HfSi3O8 in P3 was studied in HSE06@PBE, where its calculated band gap equals 6.77 eV.
Bi3AlGa2 in I-4m2 was studied in GGA-PBEsol, where its lattice constant a equals 4.485 Å, its lattice constant c equals 18.99 Å, its density equals 6.898 g/cm³ and its mean distance to the nearest neighbour equals 2.743 Å.
AlBNSb in Pmm2 (at 4.5 GPa) was studied in PBE+D3(BJ) (remark: doubtful: the cells may differ in a second way, such as a distortion that only some of them made, so their differences needn't come from the stated change), where its lattice constant b equals 5.377 Å and its lattice constant c equals 7.612 Å.
Within PBE+D3(BJ), InVP2Br2 in P-6m2 (-1% uniaxial strain along [1-100]) is found to have a lattice constant a of 3.644 Å, a lattice constant c of 11.76 Å, a density of 4.720 g/cm³, a mean distance to the nearest neighbour of 2.599 Å, a shortest distance from V to its first shell of neighbours of 2.386 Å and a longest distance from V to its first shell of neighbours of 2.392 Å.
Within rev-vdW-DF2, beta-SnSe (+1.5% biaxial strain in the (010) plane, other dimensions held) is found to have an electron effective mass of 0.09 electron masses.
Within r²SCAN, Hf4CN3 in Cmmm (on the lattice of Ti4CN3) is found to have a mean distance to the nearest neighbour of 2.127 Å and a mean distance from the Hf site to its 6 nearest neighbours of 2.131 Å.
15R-SiC in R3m (+1.5% shear strain between [0001] and [11-20]) was studied in GFN1-xTB (tight binding) (remark: doubtful), where its electron effective mass equals 0.54 electron masses. Experimentally, unstrained SiC (15R, R3m) has an electron mass of 1 m_e.
MoP in P-6m2 (+3.38% shear strain between [1-100] and [11-20]) was studied in GGA-PBE, where its mean distance to the nearest neighbour equals 2.453 Å, its shortest distance from P to its first shell of neighbours equals 2.453 Å and its longest distance from P to its first shell of neighbours equals 2.471 Å.
Within PET-MAD-S 1.6 (machine-learned potential), NbTiGe2Si2 in F222 (-1% uniaxial strain along [010]) is found to have a volume of 15.0 Å³ per atom.
Within GGA-PBEsol, Bi4NO4I in C2/m is found to have an electron effective mass of 0.22 electron masses.
Ti2CaBaO6 in P4/mmm (on the lattice of BaSrTi2O6) was studied in PBEsol+U, where its calculated band gap equals 2.06 eV.
Within GW (G₀W₀@PBEsol), AlGa2InP4 in P-4m2 (+4.5% uniaxial strain along [001], other dimensions held) is found to have a calculated band gap of 1.82 eV.
Within PET-OMat-S+D3(BJ) (machine-learned potential), Sc2YN3 in P-3m1 is found to have a bulk modulus of 186 GPa.
Within GGA-PBE, NiOs3Sb3As5 in Pm (-2% biaxial strain in the (001) plane) is found to have a calculated band gap of 0.00 eV.
Within r²SCAN, a sheet of ZrSnS4 (+2.4% uniaxial strain in its plane, at right angles to a shortest lattice vector, other dimensions held) is found to have an ionization energy of 6.93 eV.
Al4IrPd in P4/mmm was studied in PET-OMat-S (machine-learned potential), where its lowest optical phonon at the zone centre (negative if imaginary) equals 73.72 cm⁻¹.
WMoIrCoCu4 in Amm2 (+1% biaxial strain in the (001) plane, other dimensions held) was studied in r²SCAN, where its density of states within about 0.2 eV of the Fermi level equals 0.882 states/eV per atom, its energy relative to the unstrained cell equals 3.912 meV/atom and its mean in-plane stress, positive in tension equals 4.992 GPa.
cubic SrTiO3 in Pm-3m was studied in HSE, where its calculated smallest direct gap equals 3.716 eV. In experiments on it, the smallest direct gap is 3.75 eV (cubic perovskite, Γ-Γ).
SnGe2SiO8 in P3m1 was studied in r²SCAN, where its calculated smallest direct gap equals 3.470 eV.
Within r²SCAN, α-MoB2 in P6/mmm is found to have a lattice constant a of 3.020 Å, a lattice constant c of 3.327 Å, a density of 7.431 g/cm³, a mean distance to the nearest neighbour of 1.966 Å, a shortest distance from B to its first shell of neighbours of 1.744 Å and a longest distance from B to its first shell of neighbours of 1.744 Å. In experiments on it, a = 3.05, c = 3.11 Å (C32) and the density is 7.78 g/cm³ (AlB2 type, X-ray density).
orthorhombic GeS (-1.2% biaxial strain in the (100) plane) was studied in rev-vdW-DF2, where its electron effective mass equals 0.25 electron masses.
Within MACE-MPA-0 (machine-learned potential), CuCa2O2Cl2 in I4/mmm is found to have a volume of 16.9 Å³ per atom. As measured, it has a volume of 15.99 Å³/atom (diffraction).
Within PET-OMAD-S (machine-learned potential), TiSi in Cmmm (-2.4% biaxial strain in the (100) plane) is found to have a volume of 13.8 Å³ per atom.
Within r²SCAN, SnSi3O8 in P3 (at 1.5 GPa) is found to have a hole mass (harmonic mean over directions) of 2.330 m_e.
Within RPBE, BaRbI3 in Pnma (remark: doubtful) is found to have a hole mass (harmonic mean over directions) of 0.969 m_e.
Within GGA-PBEsol, HfSiO4 in P-6m2 is found to have an electron effective mass of 0.65 electron masses.
Within GGA-PBE, Zn3Ge2 in P4/mbm (at 16 GPa) is found to have a volume of 15.2 Å³ per atom.
GaSbTe3 in R3m was studied in rVV10, where its density of states within about 0.2 eV of the Fermi level equals 0.347 states/eV per atom.
Ni11Ge2Te4 in P4mm (at 2 GPa) was studied in rVV10, where its calculated band gap equals 0.00 eV.
Al2Zn2O5 in P63/mmc (-3% biaxial strain in the (10-10) plane) was studied in GGA-PBEsol, where its hole mass (harmonic mean over directions) equals 1.735 m_e, its energy relative to the unstrained cell equals 16.22 meV/atom and its mean in-plane stress, positive in tension equals -8.279 GPa.
HfSn3O8 in P-4m2 (at 4 GPa) was studied in PET-OMat-S (machine-learned potential), where its volume equals 11.5 Å³ per atom.
Co2Zr4B in Fd-3m was studied in GGA-PBE, where its formation energy equals -0.25 eV per atom.